First-principles data

CoO(OH) (cobalt(III) oxyhydroxide) [No. 29] / r2SCAN+rVV10 / mean atomic volume 6.8 Å³ per atom; vs measured: CoO(OH) (P63/mmc): volume = 7.77 Å³/atom (diffraction)
CsPF6 (cesium hexafluorophosphate) [No. 148] / DFT-r2SCAN / mean atomic volume 16.1 Å³ per atom
Th(SeO3)2 [C2/m] / DFT-HSE06 / theoretical bandgap energy 6.14 eV
Ca7Mg [Im-3m] / DFT-r2SCAN / magnetization M 0.00 Bohr magnetons per atom
RbFeSiO4 [No. 33], element: Fe / PBEsol+U+V (U and V by linear response) / maximum local magnetic moment (PBEsol+U+V) 3.69 μB
HgFe2Se4 [No. 121] / r2SCAN+rVV10 / mean atomic volume 24.3 Å³ per atom
BiFeO3 (BFO) [No. 54] / r2SCAN+U / highest magnetic moment on any atom 3.76 μB / saturation magnetisation μ_0M_s 0.00 T / energy advantage of parallel spin alignment over the best alternative arrangement -172 meV per magnetic atom; vs measured: BiFeO3 (perovskite, R3c): ordered moment = 3.7 μB (for Fe, neutron diffraction); BiFeO3 (rhombohedral, R3c): saturation magnetisation = 0.00616 T (film, weak ferromagnetism, from M-H loop)
bertrandite Be4Si2O7(OH)2 / DD-r2SCANH / minimum direct energy gap less the fundamental gap with the dielectric-dependent hybrid DD-r²SCANH 0.19 eV